Computed values

| crystal | symmetry | system | method | result | experimental value |
|---|---|---|---|---|---|
| ScHfIr$_2$ | Cmmm | - | DFT (r2SCAN) | lattice constant a 6.247 Å; lattice constant b 6.956 Å; lattice constant c 3.128 Å; density 14.85 g/cm³; mean distance to the nearest neighbour 2.812 Å | - |
| Cd$_2$SnSiAs$_4$ | I$\bar{4}$ | - | DFT (r2SCAN) | lattice constant a 6.025 Å; lattice constant c 11.50 Å; density 5.339 g/cm³; mean distance to the nearest neighbour 2.471 Å | - |
| dicalcium cuprate | Immm | -3% uniaxial strain parallel to [100] | DFT (r2SCAN) | lattice constant a 3.150 Å; lattice constant b 3.794 Å; lattice constant c 12.15 Å; density 4.383 g/cm³; mean distance to the nearest neighbour 2.053 Å; shortest distance from Cu to its first shell of neighbours 1.897 Å | Ca2CuO3 (Immm): a = 3.259, b = 3.779, c = 12.239 Å (diffraction, on the paper's own axes); unstrained Ca2CuO3 (Immm): density = 4.28 g/cm³ (single crystal, directly measured density) |
| chalcostibite copper antimony disulphide | - | -1.5% biaxial strain parallel to (001) | DFT (r2SCAN) | lattice constant a 5.991 Å; lattice constant b 3.735 Å; lattice constant c 14.75 Å; density 5.018 g/cm³; mean distance to the nearest neighbour 2.317 Å; shortest distance from Cu to its first shell of neighbours 2.271 Å | CuSbS2 (orthorhombic chalcostibite, Pnma): a = 6.021, b = 3.802, c = 14.501 Å (powder XRD, on the paper's own axes); unstrained CuSbS2 (chalcostibite, Pnma): density = 4.95 g/cm³ |